When unstrained ZnSnO3 (R-3) is measured, the optical gap is 3.7 eV (at an unstated temperature, by optical absorption).
Task: estimate the HSE06@PBE result for ZnSnO₃ (#155) (-1% biaxial strain in the (0001) plane).
Answer: calculated min. direct gap 3.112 eV